Calculated properties

formula & symmetry & experimental value & functional & result \\
\hline
vanadium dioxide (VO$_2$) & No. 31 & - & GGA-PBE & magnetic moment 0.00 μB/atom \\
V$_3$Sn & No. 63 & - & r2SCAN meta-GGA & magnetic moment 0.14 μB/atom \\
iron molybdenum oxide FeMoO3 & P-1, triclinic & - & r2SCAN+U & atomic volume 11.3 Å^3/atom \\
BaRuO4 & Pnma & - & GGA-PBEsol & magnetic moment 0.00 μB/atom \\
cubic PbTiO3 & Pm-3m & PbTiO3 (P4mm): formation enthalpy -1195 kJ/mol (298 K) & GGA-PBE & ΔE$_f$ -2.27 eV per atom \\
CuVO3 & Cmcm & - & HSE06 hybrid DFT & calculated smallest valence-to-conduction band separation at the same k-point 1.02 eV \\
Ba$_3$Ir$_2$O$_9$ & No. 166 & - & r2SCAN meta-GGA & signed distance to the hull of all other phases (positive above) 10 meV atom⁻¹ \\
Fe$_2$BrF$_5$ & No. 44 & - & r2SCAN+U & density 3.95 g/cc; signed distance to the hull of all other phases (positive above) 87 meV atom⁻¹ \\
elpasolite Cs$_2$KVF$_6$ & - & density 4.2 g/cm³ (elpasolite, powder) & r2SCAN meta-GGA & density 4.23 g/cc; signed distance to the hull of all other phases (positive above) -45 meV atom⁻¹; cohesive energy of the solid 4.44 eV per atom \\
copper(I) tetraiodomercurate(II) (Cu$_2$HgI$_4$) & No. 111 & Cu2HgI4 (I-42m): band gap 1.96 eV (film, optical measurement) & r2SCAN+rVV10 & calculated band gap 0.59 eV \\
ScZrCo$_2$ & No. 225 & - & r2SCAN meta-GGA & density 6.60 g/cc; signed distance to the hull of all other phases (positive above) -8 meV atom⁻¹; cohesive energy of the solid 5.14 eV per atom; density of states at the Fermi energy 0.41 per eV per atom \\
aluminum titanate (Al$_2$TiO$_5$) & No. 38 & Al2TiO5 (Cmcm): formation enthalpy -629.9 kcal/mol (298 K) & r2SCAN+rVV10 & ΔE$_f$ -3.33 eV per atom \\
Cs$_2$KGaAs$_2$ & No. 72 & - & DD-r2SCANH with spin-orbit coupling & E$_g$^dir − E$_g$ (DD-r2SCANH) 0.08 eV \\
LiVF$_4$ & No. 14 & - & r2SCAN+U & density 3.41 g/cc; signed distance to the hull of all other phases (positive above) -8 meV atom⁻¹ \\
nitric oxide (NO) & No. 11 & NO (solid, P21/c): density 1.46 g/cm³ (98 K, calculated from X-ray cell, X-ray diffraction) & r2SCAN+D4 & density 1.71 g/cc; signed distance to the hull of all other phases (positive above) 453 meV atom⁻¹ \\
Na3Fe6O10 & P1 & - & r2SCAN+U & calculated smallest valence-to-conduction band separation at the same k-point 2.19 eV \\
KCr$_2$O$_4$ & No. 11 & - & r2SCAN+U & density 3.70 g/cc; signed distance to the hull of all other phases (positive above) 39 meV atom⁻¹; density of states at the Fermi energy 0.43 per eV per atom \\
Fe$_2$Ga$_2$GeN$_5$ & No. 1 & - & r2SCAN meta-GGA & magnetic moment 0.00 μB/atom \\
Li$_2$MgAl & No. 216 & - & HSE06 hybrid DFT & density 1.49 g/cc; signed distance to the hull of all other phases (positive above) 27 meV atom⁻¹ \\
SrCuAs & No. 194 & - & HSE06 hybrid DFT & magnetic moment 0.00 μB/atom \\
Yb2InGe2 & P4/mbm & - & the Hubbard-I limit (on PBEsol, with multiplets scaled to measurement) & valence of the f ion in the Hubbard-I limit 3; energy cost of promoting an electron from the occupied bands into the f states within Hubbard-I 0.0 eV \\
KCdP & No. 187 & - & r2SCAN meta-GGA & ΔE$_f$ -0.47 eV per atom \\
Ca3NF3 & Pm-3m & - & r2SCANh & atomic volume 15.6 Å^3/atom \\
Li$_2$MgF$_4$ & No. 91 & - & the RPA on the volume (on PBEsol's orbitals) & V$_0$ (RPA) 10.07 Å^3/atom \\
CoMoCl5 & C2/m & - & r2SCAN+U & ΔE$_f$ -1.18 eV per atom \\
Ru2Si & Pnma & - & the RPA on formation and cohesion (on PBEsol's orbitals) & ACFDT-RPA formation energy -0.35 eV per atom; E$_{coh}$ (RPA) 6.12 eV per atom \\
PbBiO2I & P4/mmm & - & HSE06 hybrid DFT & ΔE$_f$ -1.05 eV per atom \\
CrOF & No. 84 & - & r2SCAN+U & magnetic moment 1.00 μB/atom \\
Ni$_3$O$_3$(OH) & No. 12 & - & r2SCAN+U & atomic volume 9.0 Å^3/atom \\
Zr$_2$O$_3$S & No. 129 & - & GGA-PBE & density 5.80 g/cc; signed distance to the hull of all other phases (positive above) 50 meV atom⁻¹; cohesive energy of the solid 7.05 eV per atom \\
Zr$_3$Cd & No. 194 & - & r2SCAN meta-GGA & ΔE$_f$ -0.04 eV per atom \\
cobalt antimony sulfide (CoSbS) & No. 160 & CoSbS (pararammelsbergite type, Pbca): density 6.97 g/cm³ (298 K, ordered, X-ray density) & r2SCAN meta-GGA & density 6.24 g/cc; cohesive energy of the solid 3.55 eV per atom; density of states at the Fermi energy 0.115 per eV per atom \\